DFT results

Calculations on the (110) surface of YbH2 (Pnma) (7.4 Å film) with HSE06 (remark: 4f levels left out) yield a calculated E_g of 3.6 eV.
With HSE06@PBE, we obtain for high-temperature clinoenstatite (MgSiO3) (C2/c) a calculated E_g of 6.6 eV. As measured, MgSiO3 (enstatite, Pbca) has a band gap of 8.8 eV (300 K, normal-incidence specular reflectance).
With PBE, we obtain for Cd8ZnMgSe10 (Pm) a calculated E_g of 0.6 eV.
Calculations on the (010) Sn5Sb surface (Cm) (film thickness 12.1 Å) with rev-vdW-DF2 yield a calculated E_g of 0.0 eV.
Calculations on the (001) MoSi2-type AlAu2 surface (film thickness 17.4 Å) with PW91 yield a calculated E_g of 0.0 eV. When bulk AlAu2 (phase not stated) is measured, the band gap is 0 eV (metallic, no gap).
With HSE06@PBE, we obtain for the (010) SnGeN2 surface (Ima2) (film thickness 11.7 Å) a calculated E_g of 1.3 eV.
Calculations on the (110) chalcopyrite AlCuS2 surface (I-42d) (film thickness 9.4 Å) with PBE yield a calculated E_g of 1.5 eV. Experiment gives bulk AlCuS2 (I-42d) a band gap of 3.5 eV (optical absorption and thermoreflectance).
Calculations on the (11-20) surface of ZnSnBi2 (R3m) (4.6 Å film) with r²SCAN yield a calculated E_g of 0.4 eV.
With LDA, we obtain for Ge3Si3N8 (C2) a calculated E_g of 3.2 eV.
Calculations on the (10-10) wurtzite BP surface (P63mc) (film thickness 8.3 Å) with HSE06@PBE yield a calculated E_g of 1.5 eV. In experiments on bulk BP (F-43m), the band gap is 2.0 eV (300 K).
Calculations on LiBO2 (I-42d) with HSE06@PBE yield a calculated E_g of 9.2 eV. As measured, LiBO2 (P21/c) has an optical gap of 7.56 eV (vacuum-UV transmission cutoff).
With r²SCAN, we obtain for the (11-20) surface of Pb2STe (R-3m) (8.7 Å film) a calculated E_g of 1.4 eV.